First-principles data

compound  space group  system  method  result  measured
Fe2ZrO5  Cmcm  -  r2SCAN+U  D_calc 4.73 g/cc; energy relative to competing phases 72 meV per atom  -
tetragonal Fe6AlGe  P4/mmm  -  r2SCAN with spin-orbit coupling, self-consistent  magnetic anisotropy energy density K calculated self-consistently with r²SCAN 2.139 MJ/m³; self-consistent r2SCAN magnetic anisotropy energy per magnetic atom 0.216 meV  -
trigonal Mg5O(OH)8  P-3m1  -  r2SCAN+rVV10  heat of formation -2.00 eV per atom  -
orthorhombic Sr4CoSbO8  Cmmm  -  r2SCAN  modulus of elasticity in shear 61 GPa; modulus of elasticity 156 GPa  -
orthorhombic strontium pyroantimonate  Imma  -  r2SCAN  incompressibility 149 GPa  -
orthorhombic Sc3CO2  Immm  -  derived from r2SCAN and from the RPA on formation and cohesion (on r2SCAN's orbitals)  unsigned error in the DFT E_form relative to RPA 0.04 eV per atom  -
hexagonal MnPdGe  P-62m  -  r2SCAN  modulus of elasticity in shear 36 GPa; modulus of elasticity 98 GPa  -
Ba2HgTeO6  C2/m  -  G0W0 from r2SCAN (with r2SCAN's spin-orbit coupling added)  computed Eg^dir (G0W0+SOC) 2.84 eV; computed Eg,dir − Eg (G0W0+SOC) 0.41 eV  -
Ni7Si  Fm-3m  -  r2SCAN  D_calc 8.68 g/cc; energy relative to competing phases 20 meV per atom; E_coh 4.85 eV per atom; density of states at the Fermi energy 0.85 per eV per atom  -
TiNb5C4  R-3m  -  r2SCAN  computed E_gap 0.00 eV  -
Fe2TiSi  Fm-3m  (331) surface, no spin  r2SCAN  γ_surf 3.34 J/m²  -
triclinic Ag4TeSe2  P1  -  derived from DFT (r2SCAN)  band gap of the r2SCAN starting point for G0W0 0.49 eV  -
monoclinic Mn3Pt7  C2/m  -  r2SCAN  average volume per atom 14.9 Å³/atom  -
tetragonal Ga2TeSe2  I4_1md  -  r2SCAN+rVV10  average volume per atom 28.3 Å³/atom  volume 28.26 Å³/atom (diffraction)
Ca3Si2O7  P21/c  -  diffusion Monte Carlo on cohesion (with LDA's fixed nodes, against r2SCAN)  cohesive energy correction ΔE_coh from diffusion quantum Monte Carlo -0.10 eV per atom  -
bixbyite-type iron sesquioxide  -  -  r2SCAN+U  D_calc 5.07 g/cc; energy relative to competing phases 39 meV per atom  Fe2O3 (α, R-3c): density 5.24 g/cm³ (mineral)
cubic Ta2NbOs  Fm-3m  (111) slab  r2SCAN  γ_surf 3.23 J/m²  -
ZrVMo  Imma  (103) surface  r2SCAN  γ_surf 2.40 J/m²  -
orthorhombic BaPtAs2  Cmcm  (061) slab  r2SCAN+rVV10  work function Φ 3.52 eV  -
tetragonal Ti2ReB2  P4/mbm  (201) slab  r2SCAN  work function Φ 4.51 eV  -
trigonal BaSn2Br6  P-31m  -  AFQMC on cohesion (with the RPA's size correction)  AFQMC atomization energy per atom 3.308 eV per atom; relative correlation contribution to the cohesive energy 36 %  -
orthorhombic AgZnInTe3  C222  -  G0W0 from r2SCAN, before the exciton  computed G0W0 band gap without excitonic effects 1.05 eV  -
Mn5RhAs3  Amm2  -  r2SCAN  D_calc 7.17 g/cc; energy relative to competing phases 19 meV per atom; E_coh 3.78 eV per atom; density of states at the Fermi energy 0.17 per eV per atom  -
hexagonal Fe3Ge  -  (0001) slab  r2SCAN  work function Φ 4.70 eV  -